Simulation summary

r2SCAN+D4 predicts that LaAlO$_3$ (LAO) [Imma, no. 74] (biaxially strained by +1.2% in the (001) plane) has an average volume per atom of 11 Å3/atom. In the lab, unstrained LaAlO3 (Pm-3m) shows a volume of 11.11 Å³/atom (diffraction).